{"formula": "tetragonal CsAuI3 perovskite", "sg": "I4/mmm", "case": "on the r2SCAN+rVV10 structure", "lab value": "band gap 1.31 eV", "xc": "HISS", "theoretical lowest direct bandgap [eV]": 0.93}
{"formula": "Pb₃B₃O₁₀N", "sg": "Pnma, orthorhombic", "case": "structure relaxed at the r²SCAN level", "xc": "HISS", "theoretical lowest direct bandgap [eV]": 5.03}
{"formula": "SbTeI", "sg": "C2/m", "xc": "DFT-HSE06", "theoretical lowest direct bandgap [eV]": 1.68}
{"formula": "thorium oxide selenide", "sg": "P4/nmm, tetragonal", "case": "structure relaxed at the r²SCAN level", "lab value": "band gap 1.65 eV (single crystal, single-crystal optical absorption)", "xc": "PBEsol-1/2", "theoretical lowest direct bandgap [eV]": 2.00}
{"formula": "BaCuSF", "sg": "P4/nmm", "lab value": "band gap 3.2 eV (P4/nmm, 298 K, bulk, undoped)", "xc": "AM05", "theoretical lowest direct bandgap [eV]": 1.52}
{"formula": "wurtz-stannite CdLi₂GeS₄", "case": "structure relaxed at the r²SCAN level", "lab value": "optical gap 3.1 eV (diffuse-reflectance spectroscopy)", "xc": "CAM-B3LYP", "theoretical lowest direct bandgap [eV]": 6.20}
{"formula": "chalcopyrite cadmium germanium diarsenide", "sg": "I4̄2d, tetragonal", "case": "lattice parameters and atomic positions from r2SCAN+rVV10", "lab value": "band gap 0.53 eV (chalcopyrite, 298 K)", "xc": "HSE06 with spin-orbit coupling", "theoretical lowest direct bandgap [eV]": 0.46}
{"formula": "beta-NaFeO2-type lithium indium disulfide", "lab value": "band gap 3.57 eV (orthorhombic wurtzite-type (beta-NaFeO2 type), single crystal, 300 K, optical absorption edge)", "xc": "DFT-HSE06", "theoretical lowest direct bandgap [eV]": 3.35}
{"formula": "rhombohedral indium(II) selenide", "lab value": "smallest direct gap 1.35 eV (rhombohedral)", "xc": "r²SCAN+D3", "theoretical lowest direct bandgap [eV]": 0.83}
{"formula": "rock-salt lithium bromide", "case": "structure relaxed at the r²SCAN level", "lab value": "band gap 7.95 eV (NaCl structure)", "xc": "DD-r²SCANH with spin-orbit coupling", "theoretical lowest direct bandgap [eV]": 7.63}
{"formula": "indium trihydroxide", "sg": "R3̄, rhombohedral", "lab value": "In(OH)3 (cubic, Im-3): band gap 4.99 eV (powder, UV-vis diffuse reflectance)", "xc": "HSEsol", "theoretical lowest direct bandgap [eV]": 4.81}
{"formula": "molybdite (molybdic anhydride)", "lab value": "MoO3 (orthorhombic alpha-MoO3, Pnma): smallest direct gap 3.2 eV (nanostructure, diffuse reflectance spectroscopy)", "xc": "r²SCANh", "theoretical lowest direct bandgap [eV]": 4.16}
{"formula": "tetragonal thallium monoselenide", "case": "lattice parameters and atomic positions from r2SCAN+rVV10", "lab value": "smallest direct gap 1.05 eV (along c, polarised optical measurement)", "xc": "evGW0", "theoretical lowest direct bandgap [eV]": 1.40}
{"formula": "nickel hexathiohypodiphosphate", "sg": "C2/m, monoclinic", "lab value": "optical gap 1.8 eV (roughly, the onset of absorption above weak d–d peaks, between 10 and 400 K, by spectroscopic ellipsometry, on a single crystal)", "xc": "r²SCAN+D3", "theoretical lowest direct bandgap [eV]": 1.63}
{"formula": "lanthanum copper oxysulfide", "sg": "P4/nmm, tetragonal", "lab value": "band gap 3.1 eV (ZrCuSiAs type, direct)", "xc": "r²SCANh", "theoretical lowest direct bandgap [eV]": 2.73}
{"formula": "Tl4Ta2S11", "sg": "P-1", "xc": "r²SCAN0", "theoretical lowest direct bandgap [eV]": 3.22}
{"formula": "V₃BiPb₃O₁₂", "sg": "Cc, monoclinic", "xc": "HSE06, corrected for spin-orbit coupling", "theoretical lowest direct bandgap [eV]": 3.68}
{"formula": "GaDy₄SbS₉", "sg": "Aea2, orthorhombic", "case": "structure relaxed at the r²SCAN level", "lab value": "band gap 2.58 eV (orthorhombic)", "xc": "HISS", "remark": "4f levels left out", "theoretical lowest direct bandgap [eV]": 3.59}
{"formula": "Bi₃O₄Cl", "sg": "C2/c, monoclinic", "xc": "DFT-HSE06", "theoretical lowest direct bandgap [eV]": 3.71}
{"formula": "cobalt ferrite", "sg": "Imma, orthorhombic", "xc": "r²SCANh", "theoretical lowest direct bandgap [eV]": 1.43}
{"formula": "AgCs₂F₄", "sg": "Cmce, orthorhombic", "xc": "revPBE", "theoretical lowest direct bandgap [eV]": 1.45}
{"formula": "ilmenite NaBiO3", "sg": "R-3", "case": "on the r2SCAN structure", "xc": "LAK", "theoretical lowest direct bandgap [eV]": 1.90}
{"formula": "Cr₂K₃P₃S₁₂", "sg": "P2₁/c, monoclinic", "xc": "PBE0", "remark": "it relaxed far from the starting structure", "theoretical lowest direct bandgap [eV]": 3.84}
{"formula": "eulytine-type bismuth orthogermanate", "lab value": "band gap 4.1 eV (eulytite, 298 K, approximate value)", "xc": "BLYP", "theoretical lowest direct bandgap [eV]": 3.48}